compound	symmetry	system	lab value	theory	remark	result
rock-salt SrSe	Fm-3m	-	volume 30.23 Å³/atom (diffraction)	DFT (PBEsol)	-	atomic volume 29.6 A^3/atom
NaTlO2	No. 166	at 1.5 GPa	-	DFT (PBEsol)	without LO-TO splitting	highest phonon wavenumber at q = 0 (without LO–TO splitting) 428 1/cm
ZnSiN2	R-3m	-	-	DFT-LDA	-	average electron effective mass 0.43 m₀
HfZr2AlN4	No. 119	-	-	DFT (PBE)	doubtful: it includes the strain energy of another functional's geometry	ΔE_f -1.47 eV per atom
ScInAlN3	No. 156	+2% axial strain in the [0001] direction	-	PET-OMat-S (machine-learned potential)	without LO-TO splitting	highest phonon wavenumber at q = 0 (without LO–TO splitting) 632 1/cm
layered LiCoO2	R-3m	at 5 GPa	LiCoO2 (R-3m) at ambient pressure: bulk modulus 149 GPa	DFT (PBEsol)	-	bulk modulus 183 GPa
wurtzite GaN	-	(0001) biaxial strain, ε = -0.75%	unstrained GaN (P63mc): shear modulus 118 GPa, Young's modulus 308 GPa (single crystal), C12 145 GPa (single crystal, 300 K); unstrained GaN (wurtzite, P63mc): C11 374 GPa, C13 106 GPa (single crystal, bulk)	DFT (PBEsol)	-	Voigt–Reuss–Hill shear modulus 107.4 GPa; polycrystalline Young's modulus (Hill) 273.2 GPa; C11 358.1 GPa; C12 141.5 GPa; C13 99.33 GPa
Al	No. 225	at 10 GPa	Al (Fm-3m) at ambient pressure: resistivity 2.65 μΩ cm (293 K)	r2SCAN meta-GGA	-	room-temperature resistivity 1.4 micro-ohm cm